{"formula": "Sr5MgO6", "sg": "C2/m", "case": "+2% biaxial strain in the (100) plane", "xc": "HSE06 hybrid DFT", "calculated smallest direct gap [eV]": 4.814}
{"formula": "MgCu2SiS4", "sg": "I-42m", "case": "+1.5% biaxial strain in the (001) plane", "xc": "DFT-LDA", "calculated smallest direct gap [eV]": 1.675, "expt.": "unstrained MgCu2SiS4 (Pmn21): optical gap 3.2 eV (at an unstated temperature, by diffuse reflectance)"}